First-principles data

At the SCAN level, body-centered cubic Ag$_{3}$PO$_{4}$ shows an E$_{onset}$ (α = 10 μm⁻¹) of 4.111 eV, a reflectivity R(λ = 589 nm) of 13.01 %, a real part of the complex refractive index at 589 nm of 2.126, a k at 589 nm of 0.065, a real part of the complex refractive index at 193 nm of 2.008 and a k at 193 nm of 0.972. In experiments on it, the refractive index is 1.975 (powder, at 589 nm, grain immersion in index oils).

At the r²SCAN level, Li$_{2}$GeSe$_{3}$ [#9] shows a volume per atom of 23.7 Å³ per atom.

According to PBEsol, wurtzite MnTe ((10$\bar{1}$0)-plane biaxial strain: +2%, cell clamped out of plane) (remark: not the ground state) has a net spin moment of 2.48 μB/atom.

At the PBEsol level, Cu$_{3}$FeS$_{4}$ [#121] shows a cell length a of 5.139 Å, a c-axis length of 10.15 Å, a mass density of 4.643 g/cm3 and an average nearest-neighbour interatomic distance of 2.185 Å. As measured, it has a = 5.26, c = 10.46 Å (powder X-ray diffraction). As measured, Cu3FeS4 (idaite) has a density of 4.2 g/cm³ (specific gravity).

At the r²SCAN level, Hg$_{2}$Be$_{2}$S$_{3}$Te [#99] shows a volume per atom of 20.6 Å³ per atom.

According to HSE06, AgCrTe2 [Cm] (remark: not the ground state; doubtful: so small a gap may close between the k-points) has a calculated energy band gap of 0.07 eV.

At the r2SCAN+rVV10 level, BaPbIrGe$_{2}$ [#107] shows an enthalpy of formation of -0.48 eV/atom.

At the vdW-DF2 level, AgCuSe6 [C2/m] shows a DOS near E$_{F}$ (about ±0.2 eV) of 0.357 states/eV per atom.

At the PET-OMat-S (machine-learned potential) level, Mn$_{2}$N [#58] ((001)-plane biaxial strain: +2%, cell clamped out of plane) shows an E$_{strain}$ of 7.399 meV/atom and a mean biaxial stress (tension positive) of 5.025 GPa.

At the r²SCAN level, ScZrP$_{2}$ [#166] (+1.2% uniaxial deformation along [0001]) shows a cell length a of 3.728 Å, a c-axis length of 18.64 Å, a mass density of 4.398 g/cm3, an average nearest-neighbour interatomic distance of 2.654 Å, a shortest center-to-vertex distance in the P coordination polyhedron of 2.653 Å and a longest P bond length in the first coordination shell of 2.657 Å.

According to PBEsol, Hf2PdPtGe2 [Pmc21] has a volume per atom of 16.5 Å³ per atom.

At the rSCAN level, wurtzite CdS [P63mc] (-0.5% uniaxial strain along [1-100]) shows an orientationally averaged effective hole mass (harmonic average) of 0.409 m_e. Measurements on unstrained CdS (P63mc) find a hole mass of 0.8 m_e (density-of-states).

According to PBEsol+DMFT, Ti$_{6}$C [#162] has a calculated energy band gap of 0.00 eV.

According to MACE-MPA-0 (machine-learned potential), CaIr$_{2}$Sn$_{7}$ [#139] has a volume per atom of 24.0 Å³ per atom.

According to LDA, AgGaSe2 [P3m1] (remark: doubtful: it includes the strain energy of another functional's geometry) has an enthalpy of formation of -0.26 eV/atom. When AgGaSe2 (I-42d) is measured, the formation enthalpy is -239.4 kJ/mol (298 K, EMF).

According to PBEsol+DMFT, Mn$_{2}$CoPt$_{2}$Fe$_{3}$ [#38] has a largest long-lived d-shell local moment in the paramagnetic state of 3.692 Bohr magnetons and a largest instantaneous d-electron local moment of 3.828 Bohr magnetons.

According to SevenNet-l3i5 (machine-learned potential), LiSbO$_{3}$ [#167] has a volume per atom of 10.8 Å³ per atom. In experiments on LiSbO3 (Pnna), the volume is 10.78 Å³/atom (diffraction).

According to OFR2, HfPo [#194] has a calculated energy band gap of 0.00 eV.

At the PBEsol+D3(BJ) level, CuTlTe$_{2}$ [#115] (remark: without LO-TO splitting) shows a highest-frequency Γ mode without LO–TO splitting of 192 cm^-1.

At the r²SCAN level, Ag5Au2 [I4/mmm] (-1% biaxial strain in the (100) plane) shows a c-axis length of 28.93 Å, a mass density of 12.91 g/cm3, an average nearest-neighbour interatomic distance of 2.854 Å, a shortest center-to-vertex distance in the Au coordination polyhedron of 2.854 Å, a longest Au bond length in the first coordination shell of 2.941 Å and a lattice strain perpendicular to the (100) planes of 0.936 %.

At the LDA level, MnRu$_{2}$In$_{3}$ [#123] shows a net spin moment of 0.50 μB/atom.

At the GW (G₀W₀@r2SCAN) level, C$_{14}$H$_{4}$S$_{12}$ [#4] (-2.4% axial strain along [100] at fixed cross-section) shows a calculated lowest direct bandgap of 2.920 eV.

At the r2SCAN+D3(BJ) level, Sn$_{6}$H$_{16}$O$_{4}$P$_{2}$ [#2] ((100)-plane biaxial strain: +1.5%, cell clamped out of plane) shows a CBM effective mass of 0.58 m_e.

According to PBEsol, Sr$_{2}$Rh$_{3}$Pt [#166] (2.5 GPa) has a DOS near E$_{F}$ (about ±0.2 eV) of 0.894 states/eV per atom.